Calculated properties

At the PBEsol level, layered perovskite Sr2MoO4 [I4/mmm] (+1.6% biaxial strain in the (100) plane) shows a c lattice constant of 13.01 Å, a ρ of 5.645 g/cm3, a mean NN distance of 2.135 Å, a minimum distance from O to its nearest neighbors of 1.924 Å, a longest center-to-vertex distance in the O coordination polyhedron of 2.116 Å and a strain along the (100) plane normal of -0.706 %. Measurements on unstrained Sr2MoO4 (K2NiF4 type, tetragonal, I4/mmm) find a = 3.917, c = 12.859 Å (powder X-ray diffraction).
At the PBE level, TaNi2 [I4/mmm] (+2.25% biaxial strain in the (100) plane) shows a c lattice constant of 8.069 Å, a ρ of 12.29 g/cm3, a mean NN distance of 2.608 Å, a minimum distance from Ta to its nearest neighbors of 2.608 Å, a longest center-to-vertex distance in the Ta coordination polyhedron of 2.694 Å and a strain along the (100) plane normal of -3.068 %. Experimentally, unstrained TaNi2 (I4/mmm) has a = 3.16, c = 7.95 Å (diffraction).
At the r2SCAN level, TaWO<sub>4</sub> [P-42<sub>1</sub>m] (+1.5% uniaxial strain along [100]) shows a c lattice constant of 5.679 Å, a ρ of 10.26 g/cm3, a mean NN distance of 1.999 Å, a minimum distance from O to its nearest neighbors of 1.947 Å, a longest center-to-vertex distance in the O coordination polyhedron of 2.106 Å and a mean ε<sub>trans</sub> of -0.607 %.
According to PBEsol, Co<sub>3</sub>Ir<sub>2</sub>Si<sub>10</sub> [R-3m] (-2.4% biaxial strain in the (010) plane) has a c lattice constant of 46.92 Å, a ρ of 7.037 g/cm3, a mean NN distance of 2.271 Å, a minimum distance from Ir to its nearest neighbors of 2.400 Å, a longest center-to-vertex distance in the Ir coordination polyhedron of 2.472 Å and a strain along the (010) plane normal of 2.630 %.
At the PBE level, BaSnO2 [P4mm] (-2.25% biaxial strain in the (001) plane) (remark: doubtful) shows a c lattice constant of 4.514 Å.
According to PBE, AlCu [R-3m] (+2.4% biaxial strain in the (10-10) plane) has a c lattice constant of 12.66 Å, a ρ of 5.317 g/cm3, a mean NN distance of 2.622 Å, a minimum distance from Al to its nearest neighbors of 2.622 Å, a longest center-to-vertex distance in the Al coordination polyhedron of 2.849 Å and a strain along the (10-10) plane normal of -2.389 %. Experiment gives unstrained AlCu (η, C2/m) a density of 5.31 g/cm³.
At the PBE level, ε-In<sub>2</sub>S<sub>3</sub> (+2% biaxial strain in the (10-10) plane) shows a c lattice constant of 18.24 Å, a ρ of 4.616 g/cm3, a mean NN distance of 2.597 Å, a minimum distance from S to its nearest neighbors of 2.591 Å, a longest center-to-vertex distance in the S coordination polyhedron of 2.789 Å and a strain along the (10-10) plane normal of -1.793 %. In experiments on unstrained In2S3 (I41/amd), the density is 4.63 g/cm³. In experiments on unstrained In2S3 (R-3c), a = 6.561, c = 17.57 Å (diffraction).
At the PBEsol level, Sc<sub>2</sub>InGaO<sub>6</sub> [R3] (-1% biaxial strain in the (11-20) plane) shows a c lattice constant of 13.84 Å, a ρ of 5.503 g/cm3, a mean NN distance of 2.008 Å, a minimum distance from O to its nearest neighbors of 1.949 Å, a longest center-to-vertex distance in the O coordination polyhedron of 2.278 Å and a strain along the (11-20) plane normal of 0.893 %.
At the PBEsol level, Pb<sub>4</sub>FeRuTa<sub>2</sub>O<sub>12</sub> [I4/mmm] (-3% uniaxial strain along [100]) shows a c lattice constant of 16.17 Å, a ρ of 10.14 g/cm3, a mean NN distance of 2.106 Å, a minimum distance from Pb to its nearest neighbors of 2.641 Å, a longest center-to-vertex distance in the Pb coordination polyhedron of 3.017 Å and a mean ε<sub>trans</sub> of 1.069 %.
At the PBE level, ZrSi<sub>5</sub>N<sub>8</sub> [I-4] (-0.8% uniaxial strain along [100]) shows a c lattice constant of 6.637 Å, a ρ of 3.806 g/cm3, a mean NN distance of 1.767 Å, a minimum distance from N to its nearest neighbors of 1.712 Å, a longest center-to-vertex distance in the N coordination polyhedron of 1.829 Å and a mean ε<sub>trans</sub> of 0.343 %.
At the PBE level, WMoO<sub>6</sub> [P4mm] (-1.5% biaxial strain in the (001) plane) (remark: doubtful) shows a c lattice constant of 4.168 Å, a minimum distance from O to its nearest neighbors of 1.708 Å and a strain along the (001) plane normal of 2.506 %.
According to PBEsol, defect chalcopyrite CdGa<sub>2</sub>Te<sub>4</sub> (+2% biaxial strain in the (100) plane) has a c lattice constant of 12.03 Å, a ρ of 5.654 g/cm3, a mean NN distance of 2.668 Å, a minimum distance from Cd to its nearest neighbors of 2.821 Å, a longest center-to-vertex distance in the Cd coordination polyhedron of 2.822 Å and a strain along the (100) plane normal of -2.023 %. Experimentally, unstrained CdGa2Te4 (defect chalcopyrite, I-4) has a = 6.093, c = 11.81 Å (298 K) and a density of 5.77 g/cm³.
At the PBEsol level, SnSi<sub>4</sub>C<sub>5</sub> [R3m] (-2.4% uniaxial strain along [1-100]) shows a c lattice constant of 39.25 Å, a ρ of 4.308 g/cm3, a mean NN distance of 1.895 Å, a minimum distance from Sn to its nearest neighbors of 2.045 Å, a longest center-to-vertex distance in the Sn coordination polyhedron of 2.189 Å and a mean ε<sub>trans</sub> of 0.420 %.
According to LDA, Al<sub>2</sub>AsN [P4/mmm] (-1.5% uniaxial strain along [100]) has a c lattice constant of 4.710 Å, a ρ of 4.480 g/cm3, a mean NN distance of 2.355 Å, a minimum distance from N to its nearest neighbors of 2.355 Å, a longest center-to-vertex distance in the N coordination polyhedron of 2.372 Å and a mean ε<sub>trans</sub> of 0.436 %.
According to PBEsol, MnFe<sub>4</sub>B<sub>2</sub>P [I4/mcm] (-4.5% biaxial strain in the (100) plane) has a c lattice constant of 9.654 Å, a ρ of 7.746 g/cm3, a mean NN distance of 2.018 Å, a minimum distance from Mn to its nearest neighbors of 2.059 Å, a longest center-to-vertex distance in the Mn coordination polyhedron of 2.261 Å and a strain along the (100) plane normal of 4.954 %.
According to PBE, barium monoferrite (BaFe2S4) [I4/m] (+2% uniaxial strain along [100]) has a c lattice constant of 5.210 Å, a ρ of 3.966 g/cm3, a mean NN distance of 2.362 Å, a minimum distance from S to its nearest neighbors of 2.203 Å, a longest center-to-vertex distance in the S coordination polyhedron of 2.207 Å and a mean ε<sub>trans</sub> of -0.631 %. Measurements on unstrained BaFe2S4 (β, I4/m) find a = 7.678, c = 5.292 Å.
According to PBEsol, Sr<sub>2</sub>CuCoO<sub>6</sub> [P4/mmm] (+2% uniaxial strain along [100]) has a c lattice constant of 7.535 Å, a ρ of 5.877 g/cm3, a mean NN distance of 2.030 Å, a minimum distance from Cu to its nearest neighbors of 1.898 Å, a longest center-to-vertex distance in the Cu coordination polyhedron of 1.962 Å and a mean ε<sub>trans</sub> of -0.600 %.
According to PBEsol, MgZnO<sub>2</sub> [P4/mmm] (-4.5% uniaxial strain along [100]) has a c lattice constant of 4.307 Å, a ρ of 5.402 g/cm3, a mean NN distance of 2.085 Å, a minimum distance from Mg to its nearest neighbors of 2.085 Å, a longest center-to-vertex distance in the Mg coordination polyhedron of 2.153 Å and a mean ε<sub>trans</sub> of 1.196 %.
According to PBEsol, Sr2ZrSnO6 [I4/m] (-0.8% biaxial strain in the (100) plane) has a c lattice constant of 8.192 Å, a ρ of 5.972 g/cm3, a mean NN distance of 2.159 Å, a minimum distance from Sn to its nearest neighbors of 2.040 Å, a longest center-to-vertex distance in the Sn coordination polyhedron of 2.062 Å and a strain along the (100) plane normal of 0.642 %.
At the PBE level, In<sub>4</sub>S<sub>3</sub>Se<sub>3</sub> [R32] (-1.2% biaxial strain in the (10-10) plane) shows a c lattice constant of 18.18 Å, a ρ of 5.362 g/cm3, a mean NN distance of 2.646 Å, a minimum distance from Se to its nearest neighbors of 2.677 Å, a longest center-to-vertex distance in the Se coordination polyhedron of 2.866 Å and a strain along the (10-10) plane normal of 1.295 %.
According to PBEsol, HfZr<sub>2</sub>TiO<sub>8</sub> [I-4] (-2% uniaxial strain along [110]) has a c lattice constant of 10.37 Å, a ρ of 6.845 g/cm3, a mean NN distance of 1.972 Å, a minimum distance from Hf to its nearest neighbors of 2.027 Å, a longest center-to-vertex distance in the Hf coordination polyhedron of 2.057 Å and a mean ε<sub>trans</sub> of 1.001 %.
At the PBE level, Au<sub>4</sub>Ge<sub>3</sub>Si<sub>3</sub> [P-6m2] (remark: doubtful) shows a c lattice constant of 12.51 Å.
At the PBEsol level, Pb<sub>2</sub>ZrTiO<sub>6</sub> [P4mm] (+1.6% uniaxial strain along [100]) shows a c lattice constant of 4.224 Å, a ρ of 7.933 g/cm3, a mean NN distance of 2.044 Å, a minimum distance from Ti to its nearest neighbors of 1.759 Å, a longest center-to-vertex distance in the Ti coordination polyhedron of 1.973 Å and a mean ε<sub>trans</sub> of -0.572 %.
At the r2SCAN level, Al2NP [R3m] (+0.5% uniaxial strain along [1-100]) shows a c lattice constant of 17.34 Å, a ρ of 2.736 g/cm3, a mean NN distance of 2.025 Å, a minimum distance from P to its nearest neighbors of 2.246 Å, a longest center-to-vertex distance in the P coordination polyhedron of 2.337 Å and a mean ε<sub>trans</sub> of -0.120 %.
According to PBE, Ge<sub>3</sub>Si<sub>3</sub>N<sub>8</sub> [R3] (+2.4% biaxial strain in the (10-10) plane) has a c lattice constant of 5.934 Å, a ρ of 4.468 g/cm3, a mean NN distance of 1.789 Å, a minimum distance from Ge to its nearest neighbors of 1.829 Å, a longest center-to-vertex distance in the Ge coordination polyhedron of 1.906 Å and a strain along the (10-10) plane normal of -1.526 %.
According to PBE, Ti3Ru5RhAl3 [P4mm] (+1.5% uniaxial strain along [100]) has a c lattice constant of 18.05 Å, a ρ of 8.099 g/cm3, a mean NN distance of 2.615 Å, a minimum distance from Ti to its nearest neighbors of 2.592 Å, a longest center-to-vertex distance in the Ti coordination polyhedron of 3.117 Å and a mean ε<sub>trans</sub> of -0.386 %.
At the PBEsol level, MgCdZn<sub>2</sub>O<sub>4</sub> [R3m] (+0.75% biaxial strain in the (11-20) plane) shows a c lattice constant of 33.11 Å, a ρ of 5.331 g/cm3, a mean NN distance of 1.992 Å, a minimum distance from Zn to its nearest neighbors of 1.962 Å, a longest center-to-vertex distance in the Zn coordination polyhedron of 2.010 Å and a strain along the (11-20) plane normal of -0.771 %.
According to PBE, LaNdH6 [R-3m] (-3% uniaxial strain along [11-20]) has a c lattice constant of 18.98 Å, a ρ of 5.956 g/cm3, a mean NN distance of 2.328 Å, a minimum distance from H to its nearest neighbors of 2.314 Å, a longest center-to-vertex distance in the H coordination polyhedron of 2.796 Å and a mean ε<sub>trans</sub> of 0.880 %.
According to PBE, MnFe<sub>2</sub> [P-3m1] (-0.75% biaxial strain in the (10-10) plane) has a c lattice constant of 2.412 Å, a ρ of 8.238 g/cm3, a mean NN distance of 2.412 Å, a minimum distance from Mn to its nearest neighbors of 2.412 Å, a longest center-to-vertex distance in the Mn coordination polyhedron of 2.463 Å and a strain along the (10-10) plane normal of 0.619 %.
At the PBEsol level, Li<sub>2</sub>InSb [P4/mmm] (remark: doubtful: the k-mesh, or the interpolation on it, may be too coarse) shows a c lattice constant of 6.997 Å, a ρ of 5.254 g/cm3, a mean NN distance of 2.940 Å, a minimum distance from Sb to its nearest neighbors of 2.928 Å and a longest center-to-vertex distance in the Sb coordination polyhedron of 2.928 Å.
According to PBE, Cd<sub>3</sub>Zn<sub>2</sub>S<sub>5</sub> [R3m] (+2% uniaxial strain along [11-20]) has a c lattice constant of 49.88 Å, a ρ of 4.380 g/cm3, a mean NN distance of 2.453 Å, a minimum distance from Zn to its nearest neighbors of 2.348 Å, a longest center-to-vertex distance in the Zn coordination polyhedron of 2.458 Å and a mean ε<sub>trans</sub> of -0.644 %.
According to PBEsol, Ta4Ru2C3N3 [P-62m] (+1.5% biaxial strain in the (10-10) plane) has a c lattice constant of 5.764 Å, a ρ of 12.94 g/cm3, a mean NN distance of 2.192 Å, a minimum distance from N to its nearest neighbors of 2.177 Å, a longest center-to-vertex distance in the N coordination polyhedron of 2.358 Å and a strain along the (10-10) plane normal of -0.964 %.